Calculated properties

Crystal  Space group  Case  Method  Remark  Result  lab value
As$_2$LaNi$_2$  Fmmm, No. 69  -  HISS+SOC  -  density of states within about 0.4 eV of the Fermi energy 0.271 states/eV per atom  -
CdKLiS$_2$  P2/c, No. 13  -  DFT-PBEsol  -  V/N 25.4 Å³/atom  -
MgGeO3  R32  on the lattice of MgSiO3  DFT-PBEsol  without LO-TO splitting  highest phonon wavenumber at q = 0 (without LO–TO splitting) 779 cm⁻¹  unstrained MgGeO3 (R-3): highest zone-centre phonon 719 cm⁻¹ (powder, 293 K, Raman spectroscopy)
Br$_3$ClCsCu$_2$Tl  P1, No. 1  (001)-plane biaxial strain: -2.4%  hybrid DFT (HSE06)  -  calculated direct gap E$_g$,dir 4.021 eV  -
As$_2$Nb$_5$P$_4$Ta  Imm2, No. 44  (001)-plane biaxial strain: -1%  DFT (r2SCAN)  -  length of lattice vector a 3.339 Å; b-axis length 3.342 Å; unit-cell edge length c 35.03 Å; mass per unit volume 7.811 g/cm^3; average nearest-neighbour interatomic distance 2.543 Å; distance from niobium to the closest atom in its first coordination shell 2.527 Å  -
Hg$_4$SSe$_2$Te  R3m, No. 160  -  PET-OMat-S (machine-learned potential)  without LO-TO splitting  highest phonon wavenumber at q = 0 (without LO–TO splitting) 232 cm⁻¹  -
AlAs$_2$Ga$_2$InSb$_2$  Cm, No. 8  -3% [001] uniaxial strain, lateral dimensions fixed  hybrid DFT (HSE06)  -  calculated band gap E$_g$ 0.91 eV  -
InNaTe$_2$  P-4m2, No. 115  -  DFT (r2SCAN)  -  heat of formation -0.73 eV atom⁻¹  -
CoIr$_2$V$_3$  C2/m, No. 12  -  MACE-MPA-0 (machine-learned potential)  doubtful: the cell and its end members may not have kept one structure  formation energy referenced to the P4/mmm phases of VIr and VCo -23.85 meV atom⁻¹  -
Y2VSbO8  I-4m2  -  PET-OMAD-S (machine-learned potential)  -  V/N 13.9 Å³/atom  -
PbSe$_6$Sn$_5$  C2/m, No. 12  shear strain of +2.4% between the [001] and [010] directions  PET-OMat-S (machine-learned potential)  -  min. optical phonon freq. at Γ (imag. as negative) -43.09 cm⁻¹  -
4H-S$_2$Sn  -  uniaxial strain ∥ [11-20]: -3.6%  HSEsol  -  calculated band gap E$_g$ 1.78 eV  unstrained S2Sn (4-layer polytype, P63mc): band gap 2.22 eV (optical absorption)
CuInNiZr  F-43m, No. 216  -  HSEsol  without LO-TO splitting  highest phonon wavenumber at q = 0 (without LO–TO splitting) 207 cm⁻¹  -
GePd  P2$_1$3, No. 198  -  DFT-PBEsol  -  density of states within about 0.2 eV of the Fermi energy 0.328 states/eV per atom  -
AgAl$_4$Cu  P4/mcc, No. 124  lattice fixed to that of IrCuAl$_4$  DFT-PBEsol  -  resistivity ρ at 300 K 9.7 micro-ohm cm  -
ZnCd2S2Se  P1  -  DFT-PBEsol  -  heat of formation -0.55 eV atom⁻¹  -